Within HLE16, half-Heusler VCoGe (remark: doubtful) is found to have a relative permittivity ε_r (electronic contribution, averaged over directions) of 37.12 and a long-wavelength index of refraction (isotropic average) of 6.092.
Within HSE06, LiLuOS [P4/nmm] is found to have a calculated smallest valence-to-conduction band gap at the same k-point of 3.956 eV.
Within LDA, Zr2MoPt [Fm-3m] is found to have a density of states within about 0.2 eV of the Fermi energy of 0.451 states/eV per atom and an average v_F of 4.474 10⁵ m/s.
Within LDA, YPb2BiO6 [C2/m] is found to have a hole effective mass (harmonic mean over directions) of 1.258 m_0.
Mg2GaBiO6 [R3] was studied in PBEsol0, where its calculated smallest valence-to-conduction band gap at the same k-point equals 3.816 eV.
Within r2SCAN, Pt5Au [P-62m] (using the Pt5Cu cell parameters) (remark: doubtful) is found to have an in-plane Drude plasma frequency of 6.318 eV.
Within SOGGA, BiAlTe3 [P21/m] (remark: doubtful: the gap is so narrow that the bands may be crossed or inverted) is found to have a calculated smallest valence-to-conduction band gap at the same k-point of 0.149 eV.
Within PBEsol, rock-salt strontium oxide (uniaxially strained by +2.25% along [001]) (remark: without LO-TO splitting) is found to have a top zone-centre optical mode of 218 cm^-1. Measurements on unstrained SrO (Fm-3m) find a highest zone-centre phonon of 227 cm⁻¹ (infrared dielectric response).
Within PBEsol, NaAlS2 [R3m] is found to have an electron effective mass of 0.45 m_0.
Be8SeO7 [P3m1] was studied in PET-OMAD-S (machine-learned potential), where its volume equals 8.0 Å³ per atom.
Within BEEF-vdW, Zn4SSe2Te [I-42m] (-1% uniaxial strain along [001]) is found to have a calculated smallest valence-to-conduction band gap at the same k-point of 1.163 eV.
Within PBEsol, Ti3RuAl2N2 [P3m1] is found to have an electron-phonon resistivity at 300 K of 101.5 μΩ cm.